Simulation summary

We ran HSE06+D3 on Sc16Sn4O19F18 in P1 and found that its computed minimum direct energy gap is 2.67 eV, its mass density is 4.53 g cm⁻³ and its signed distance to the hull of all other phases (positive above) is 38 meV/atom. When KLiO2 in P63/mmc is calculated with HSE06 hybrid DFT, the computed minimum direct energy gap is 3.47 eV. We ran HSE06 hybrid DFT on CsAcTe2 in R-3m and found that its computed minimum direct energy gap is 2.88 eV. We ran r2SCAN meta-GGA on NaYTiO4 in Pnma and found that its computed minimum direct energy gap is 4.99 eV. When Ba2MnH7 in Imm2 is calculated with HSE06 hybrid DFT, the computed minimum direct energy gap is 2.92 eV. When Sr2MgF6 in C2/c is calculated with r2SCAN meta-GGA, the computed minimum direct energy gap is 7.23 eV. We ran HSE06 hybrid DFT on Cu2Al2SeS3 in C2 and found that its computed minimum direct energy gap is 2.88 eV. When V2Mo2O11 in Imm2 is calculated with HSE06 hybrid DFT, the computed minimum direct energy gap is 3.44 eV. When Li3OBr in Cmcm is calculated with r2SCAN meta-GGA, the computed minimum direct energy gap is 4.14 eV. We ran HSE06 hybrid DFT on CsBaI3 in Cmcm and found that its computed minimum direct energy gap is 4.81 eV. We ran r2SCAN meta-GGA on scheelite-type HfSiO4 and found that its computed minimum direct energy gap is 5.59 eV. We ran r2SCANh on BeSiAs2 in Pmc21 and found that its computed minimum direct energy gap is 1.66 eV and its mass density is 4.12 g cm⁻³. When Rb2O in P-3m1 is calculated with rev-vdW-DF2, the computed minimum direct energy gap is 0.73 eV. We ran HSE06 hybrid DFT on Cd4PCl5 in C2/m and found that its computed minimum direct energy gap is 1.19 eV. When NaNO2 in P21/c is calculated with r2SCAN meta-GGA, the computed minimum direct energy gap is 3.05 eV. As measured, NaNO2 (Imm2) has an optical gap of 3.22 eV (77 K, optical absorption onset). We ran r2SCAN meta-GGA on NaSbF4 in Cmm2 and found that its computed minimum direct energy gap is 4.47 eV. When Ac2BrF5 in P-3m1 is calculated with r2SCAN meta-GGA, the computed minimum direct energy gap is 5.92 eV. We ran HSE06 hybrid DFT on NbO2Br in Pbcm and found that its computed minimum direct energy gap is 2.70 eV. We ran HSE06 hybrid DFT on LiAcTe2 in R-3m and found that its computed minimum direct energy gap is 2.74 eV. When Zn4SiTe6 in P-421m is calculated with HSE06 hybrid DFT, the computed minimum direct energy gap is 1.98 eV. When RbSn2Te2Cl in Pmn21 is calculated with HSE06 hybrid DFT, the computed minimum direct energy gap is 1.07 eV, the mass density is 4.79 g cm⁻³ and the signed distance to the hull of all other phases (positive above) is 35 meV/atom. When Ca2Pt3O8 in R-3m is calculated with r2SCAN meta-GGA, the computed minimum direct energy gap is 1.60 eV. When KVO2(OH)2 in Fdd2 is calculated with B3LYP, the computed minimum direct energy gap is 5.77 eV and the mass density is 2.26 g cm⁻³. We ran rev-vdW-DF2 on K2HfI6 in R-3 and found that its computed minimum direct energy gap is 2.15 eV.